TaTi3Ge2 in I4mm, No. 107; r2SCAN+D3(BJ)-ATM; average volume per atom 16.0 Å³ per atom
IrPd3 in I4/mmm, No. 139; hybrid DFT (HSE06) (remark: doubtful: it includes the strain energy of another functional's geometry); heat of formation 0.15 eV/atom
PdPt2Te3Se3 in R3; vdW-DF-cx; density of states within about 0.4 eV of the Fermi energy 0.393 states/eV per atom
Zn2GeSiN4 in I-42m, No. 121, uniaxial [001] strain of -3%, laterally clamped; DFT (r2SCAN); mean nearest-neighbour distance 1.823 angstrom; distance from silicon to the closest atom in its first coordination shell 1.748 angstrom; maximum first-shell Si–neighbour separation r_max 1.748 angstrom
SiGe in P63mc, -0.5% biaxial strain in the (10-10) plane; GFN1-xTB (tight binding); ΔE vs. the undeformed cell 0.543 meV per atom; mean in-plane stress σ∥ (positive = tensile) -0.754 GPa
La6IrO12 in R-3, No. 148; vdW-DF-cx; theoretical Eg 0.55 eV
MgZn3Te3Se in Amm2; optB88-vdW; heat of formation -0.60 eV/atom
MgO (magnesium oxide) in F-43m, No. 216; DFT (LDA); average volume per atom 11.6 Å³ per atom; vs measured: MgO (Fm-3m): volume 9.34 Å³/atom (300 K, diffraction)
Ga2C in P-3m1, No. 164; hybrid DFT (HSE06); theoretical Eg 0.00 eV
CoV2S6 in C2/m, on the lattice of MnV2S6; MVS; magnetic moment 0.12 Bohr magnetons per atom
Y2NiZn in Fm-3m, No. 225; HISS; theoretical Eg 0.00 eV
Bi2Sn3As6 in R3m, No. 160; DFT (LDA); density of states within about 0.4 eV of the Fermi energy 0.273 states/eV per atom
CdZrF6 (cadmium hexafluorozirconate) in Fm-3m, No. 225, external pressure of 16 GPa; WC; average volume per atom 16.4 Å³ per atom
AuIn in Pm-3m, No. 221; DFT-PBEsol; average volume per atom 20.0 Å³ per atom
IrRhPt10 in I4/mmm, No. 139; DFT (r2SCAN); a-axis lattice constant 3.917 angstrom; cell parameter along the c axis 23.57 angstrom; ρ_calc 20.63 g/cm3; mean nearest-neighbour distance 2.745 angstrom; distance from rhodium to the closest atom in its first coordination shell 2.720 angstrom; maximum first-shell Rh–neighbour separation r_max 2.769 angstrom
LaLi5F8 in I-4m2, No. 119; rMS-RPBEl; average volume per atom 11.6 Å³ per atom
K3In2I5 in C2/m, No. 12; DFT (r2SCAN); direction-averaged hole mass mh (harmonic mean) 1.018 m_e
MgZnCdSe3 in P1, No. 1; DFT-PBEsol; average volume per atom 25.4 Å³ per atom
Sn2Si7C in R3m, No. 160, biaxial ε∥ = +1.5%, (0001) plane; DFT (r2SCAN); density of states within about 0.2 eV of the Fermi energy 0.063 states/eV per atom; ΔE vs. the undeformed cell 5.517 meV per atom; mean in-plane stress σ∥ (positive = tensile) 2.860 GPa
Ca4ZnSe5 in R-3m, No. 166; DFT-PBEsol; heat of formation -1.69 eV/atom
InGaNAs in P3m1; rSCAN (remark: doubtful: it includes the strain energy of another functional's geometry); heat of formation -0.12 eV/atom
BeZn3Te4 in P-43m; SevenNet-0+D3(BJ) (machine-learned potential); excess enthalpy over a mechanical mixture of F-43m ZnTe and F-43m BeTe 15.85 meV per atom
FeVF6 in Fm-3m, No. 225, constrained to the FeNbF6 lattice; DFT (LDA) (remark: doubtful: the cells may be in different spin or electronic states, so their differences needn't come from the stated change); density of states within about 0.2 eV of the Fermi energy 1.586 states/eV per atom; spin polarization ratio near the Fermi energy 30.28 %
Sr2Cu in Pnnm, No. 58; hybrid DFT (HSE06); theoretical Eg 0.00 eV